Calculations on CSi3Y5 (P6_3/mcm) (uniaxial strain ∥ [1-100]: +3.6%, transverse dimensions constant) with MACE-MPA-0 (machine-learned potential) yield an energy difference ΔE with respect to the unstrained lattice of 10.08 meV per atom and a tension-positive uniaxial stress of 3.925 GPa. With PBE+D3(BJ), we obtain for PtS4Sn (P-3m1) an atomic volume of 20.1 Å^3/atom. Calculations on O6TiZr2 (Immm) with GGA-PBE yield an E_form of -3.12 eV per atom. With SCAN, we obtain for AsCrLuS (P4/nmm) an electronic DOS in a window of about ±0.2 eV centered on the Fermi energy of 0.201 states/eV per atom and a highest spin moment of any atom of 3.260 Bohr magnetons. Calculations on FeO6RuSc2 (R3) with GGA-PBE yield a net magnetization of 0.40 μB/atom. With GGA-PBE, we obtain for Ge6SSe2Te3 (C2) (-1% biaxial strain in the (001) plane) an atomic volume of 25.1 Å^3/atom. Calculations on Zr2GeSiO8 (I-4) (-3% biaxial strain in the (001) plane, other dimensions held) with HSE06@PBE yield a computed band gap of 6.56 eV. With HSE06@PBE, we obtain for Cl4Zr (P2/c) a computed band gap of 5.18 eV. Calculations on BiCaMn2Sb (P3m1) with r2SCAN meta-GGA (remark: doubtful) yield an electronic DOS in a window of about ±0.2 eV centered on the Fermi energy of 0.125 states/eV per atom. Calculations on β-N4Si3 (P6_3/m) with PET-OMAD-S (machine-learned potential) yield an energy relative to the Fd-3m phase of -73.16 meV per atom. With DFT-LDA, we obtain for SnTe (R-3m) (lattice fixed to that of PtTe) a mean Fermi speed of 7.992 10⁵ m/s. Calculations on a sheet of ZrSnSe4 with WC yield an electronic DOS in a window of about ±0.2 eV centered on the Fermi energy of 0.202 states/eV per atom. Calculations on CoNi2PtSi4 (Pm) with PW91 yield an atomic volume of 13.0 Å^3/atom. In the lab, CuSe2Tl (I-42d) shows a volume of 24.81 Å³/atom (diffraction). Calculations on CuSe2Tl (I-42d) with MACE-MPA-0 (machine-learned potential) yield an atomic volume of 26.6 Å^3/atom. With PET-OMAD-S (machine-learned potential), we obtain for HfMo5N6 (C2/m) (remark: without LO-TO splitting) a highest optical phonon frequency at Γ of 618 cm⁻¹. With GGA-PBEsol, we obtain for Sc3GaAlN5 (Cm) an electron band mass of 0.37 m₀.